At the PBE+D3(BJ) level, α-tin monoxide (P4/nmm) (biaxially strained by +0.8% in the (001) plane) (remark: without LO-TO splitting) shows a highest phonon wavenumber at q = 0 (without LO–TO splitting) of 437 cm⁻¹.
According to PET-MAD-S 1.6 (machine-learned potential), the Ag-Zn-Sn compound Ag6ZnSn (Pmm2) (remark: without LO-TO splitting) has a highest phonon wavenumber at q = 0 (without LO–TO splitting) of 162 cm⁻¹.
At the SevenNet-0 (machine-learned potential) level, Zn3AsSb (Pm-3m) (remark: without LO-TO splitting) shows a highest phonon wavenumber at q = 0 (without LO–TO splitting) of 300 cm⁻¹.
According to GGA-PBEsol, cubic perovskite cesium calcium fluoride (Pm-3m) (remark: without LO-TO splitting) has a highest phonon wavenumber at q = 0 (without LO–TO splitting) of 359 cm⁻¹.
At the GGA-PBE level, barium zirconium titanium oxide (Ba2ZrTiO6) (Fm-3m) (remark: without LO-TO splitting) shows a highest phonon wavenumber at q = 0 (without LO–TO splitting) of 749 cm⁻¹.
At the PET-OMat-S (machine-learned potential) level, Ge1 Hf1 Si3 Zr3 (Pm) (remark: without LO-TO splitting) shows a highest phonon wavenumber at q = 0 (without LO–TO splitting) of 378 cm⁻¹.
At the CHGNet 0.3.0+D3(BJ) (machine-learned potential) level, alpha-quartz silica (ε_[1-100] = +2%, uniaxial) (remark: without LO-TO splitting) shows a highest phonon wavenumber at q = 0 (without LO–TO splitting) of 1096 cm⁻¹. Experiment gives unstrained SiO2 (P3221) a highest zone-centre phonon of 1157 cm⁻¹ (1.5 K, infrared reflectivity fit).
At the MEAM (force field) level, wurtzite AlN (P63mc) (+2% uniaxial strain along [0001]) (remark: without LO-TO splitting) shows a highest phonon wavenumber at q = 0 (without LO–TO splitting) of 796 cm⁻¹. Experimentally, AlN (F-43m) has a highest zone-centre phonon of 646 cm⁻¹ (film, infrared spectroscopic ellipsometry).
According to rigid-ion Morse (force field), O4 Si1 Zr1 (Cmmm) (remark: doubtful: it relaxed to a cell whose proportions differ from the given one's by over 8%; without LO-TO splitting) has a highest phonon wavenumber at q = 0 (without LO–TO splitting) of 978 cm⁻¹. Measurements on O4 Si1 Zr1 (zircon, tetragonal, I41/amd) find a highest zone-centre phonon of 1008 cm⁻¹ (Raman spectroscopy).
According to PET-OMAD-S+D3(BJ) (machine-learned potential), WCrO6 (Pm) (remark: without LO-TO splitting) has a highest phonon wavenumber at q = 0 (without LO–TO splitting) of 1050 cm⁻¹.
At the r2SCAN+D3(BJ)-ATM level, indium gallium sulfide (InGaS2) (R3m) (remark: without LO-TO splitting) shows a highest phonon wavenumber at q = 0 (without LO–TO splitting) of 330 cm⁻¹.
According to PET-MAD-S 1.6 (machine-learned potential), As2 Ga5 P2 Sb1 (Imm2) (remark: without LO-TO splitting) has a highest phonon wavenumber at q = 0 (without LO–TO splitting) of 354 cm⁻¹.
At the SevenNet-0 (machine-learned potential) level, ScMg2TaO6 (Pmm2) (remark: without LO-TO splitting) shows a highest phonon wavenumber at q = 0 (without LO–TO splitting) of 832 cm⁻¹.
According to GGA-PBE, zinc-blende SnGe (remark: without LO-TO splitting) has a highest phonon wavenumber at q = 0 (without LO–TO splitting) of 217 cm⁻¹.
At the PET-MAD-S 1.6 (machine-learned potential) level, C1 Hf1 N1 Ti1 (P4/mmm) (remark: without LO-TO splitting) shows a highest phonon wavenumber at q = 0 (without LO–TO splitting) of 633 cm⁻¹.
According to MACE-MPA-0 (machine-learned potential), Al3 Cd1 Ga1 O8 Zn1 (R3m) (remark: without LO-TO splitting) has a highest phonon wavenumber at q = 0 (without LO–TO splitting) of 760 cm⁻¹.
At the GGA-PBEsol level, SrTl (Pm-3m) (-1.2% biaxial strain in the (001) plane) (remark: without LO-TO splitting) shows a highest phonon wavenumber at q = 0 (without LO–TO splitting) of 95 cm⁻¹.
According to SevenNet-0 (machine-learned potential), strontium lanthanum niobium oxide (Sr2LaNbO6) (P4/mmm) (remark: without LO-TO splitting) has a highest phonon wavenumber at q = 0 (without LO–TO splitting) of 744 cm⁻¹.
At the PET-OMat-S (machine-learned potential) level, Ge5 Si3 (Pmm2) (biaxially strained by +0.75% in the (100) plane) (remark: without LO-TO splitting) shows a highest phonon wavenumber at q = 0 (without LO–TO splitting) of 439 cm⁻¹.
At the MACE-MPA-0 (machine-learned potential) level, the Ti-W compound TiW (Cmmm) (biaxially strained by +1.6% in the (010) plane) (remark: without LO-TO splitting) shows a highest phonon wavenumber at q = 0 (without LO–TO splitting) of 208 cm⁻¹.
According to GGA-PBEsol, alpha-magnesium (remark: without LO-TO splitting) has a highest phonon wavenumber at q = 0 (without LO–TO splitting) of 255 cm⁻¹. Experiment gives it a highest zone-centre phonon of 7.23 THz (hcp, 290 K, Γ3+ mode, from force-constant fit to measured phonon data).
At the GGA-PBE level, 4H-SiC (P63mc) (started as P63mc) (remark: without LO-TO splitting) shows a highest phonon wavenumber at q = 0 (without LO–TO splitting) of 894 cm⁻¹. Experimentally, SiC (3-layer polytype, F-43m) has a highest zone-centre phonon of 795 cm⁻¹ (Raman).
According to MACE-MPA-0 (machine-learned potential), scandium gallium nitride (Sc2GaN3) (P-3m1) (biaxially strained by -1.5% in the (0001) plane) (remark: without LO-TO splitting) has a highest phonon wavenumber at q = 0 (without LO–TO splitting) of 641 cm⁻¹.
At the PBE+D4 level, NaCl-type cesium bromide (remark: without LO-TO splitting) shows a highest phonon wavenumber at q = 0 (without LO–TO splitting) of 71 cm⁻¹. When CsBr (Pm-3m) is measured, the highest zone-centre phonon is 76.39 cm⁻¹ (measured phonon dispersion).
At the PET-OMat-S (machine-learned potential) level, PtIrAl (P3m1) (remark: without LO-TO splitting) shows a highest phonon wavenumber at q = 0 (without LO–TO splitting) of 403 cm⁻¹.
At the r²SCAN level, half-Heusler TiCoSb (F-43m) (-2.4% uniaxial strain along [110]) (remark: without LO-TO splitting) shows a highest phonon wavenumber at q = 0 (without LO–TO splitting) of 273 cm⁻¹. In experiments on unstrained TiCoSb (half-Heusler, F-43m), the highest zone-centre phonon is 264 cm⁻¹ (300 K, Raman spectroscopy).
According to GFN1-xTB (tight binding), TiS2 (titanium disulfide) (P63/mmc) (remark: doubtful: it relaxed to a cell whose proportions differ from the given one's by over 8%; without LO-TO splitting) has a highest phonon wavenumber at q = 0 (without LO–TO splitting) of 363 cm⁻¹.
At the GFN1-xTB (tight binding) level, TlGa3AlAs5 (R3m) (remark: without LO-TO splitting) shows a highest phonon wavenumber at q = 0 (without LO–TO splitting) of 323 cm⁻¹.
At the GGA-PBE level, rock-salt indium nitride (Fm-3m) (remark: without LO-TO splitting) shows a highest phonon wavenumber at q = 0 (without LO–TO splitting) of 251 cm⁻¹. When InN (F-43m) is measured, the highest zone-centre phonon is 457 cm⁻¹ (film, Raman scattering).
At the PET-MAD-S 1.6 (machine-learned potential) level, TiSi (titanium monosilicide) (Cmmm) (ε_[001] = -0.8%, uniaxial) (remark: without LO-TO splitting) shows a highest phonon wavenumber at q = 0 (without LO–TO splitting) of 370 cm⁻¹.
At the r2SCAN+D4 level, cadmium zinc sulfide (Cd2ZnS3) (Imm2) (remark: without LO-TO splitting) shows a highest phonon wavenumber at q = 0 (without LO–TO splitting) of 319 cm⁻¹.
According to GGA-PBEsol, rock-salt LaSb (Fm-3m) (+0.5% biaxial strain in the (001) plane) (remark: without LO-TO splitting) has a highest phonon wavenumber at q = 0 (without LO–TO splitting) of 133 cm⁻¹.